monoclinic RbVCl₆ [C2/m]; PBEsol; ΔH_f: -1.31 eV/atom
tetragonal ZnPd₅As [P4/mmm]; PBEsol+SOC (remark: doubtful: it includes the strain energy of another functional's geometry); ΔH_f: -0.40 eV/atom
tetragonal RbCuO [I4/mmm]; r²SCAN; ΔH_f: -1.06 eV/atom
monoclinic Ga₂Al₂B₂Sb₅P [C2]; PBEsol; ΔH_f: 0.16 eV/atom
Zr₂InN MAX phase; PBEsol; ΔH_f: -1.22 eV/atom
monoclinic Sn₂Ge₃Se₂Te₂S [Cm]; PET-OMat-S (machine-learned potential); ΔH_f: -0.21 eV/atom
cubic MgAuIn [F4̄3m]; PET-OMAD-S (machine-learned potential); ΔH_f: -0.39 eV/atom
epsilon-indium(II) selenide; HSE06+D3(BJ) (remark: doubtful: it includes the strain energy of another functional's geometry); ΔH_f: -0.59 eV/atom; vs experiment: InSe (R3m): formation enthalpy -118 kJ/mol (at 298 K)
trigonal SnTe (tin monotelluride) [P3m1]; optB88-vdW; ΔH_f: -0.25 eV/atom; vs experiment: SnTe (cubic, Fm-3m): formation enthalpy -61.1 kJ/mol
monoclinic Sc₄TiVCo₆ [C2/m]; r2SCAN+rVV10 (remark: doubtful); ΔH_f: -0.30 eV/atom
Ga2B2N2SbAs [Cm]; optB88-vdW (remark: doubtful: it includes the strain energy of another functional's geometry); ΔH_f: -0.08 eV/atom
hexagonal Hf₄SeS [P6̄m2]; PBEsol; ΔH_f: -0.98 eV/atom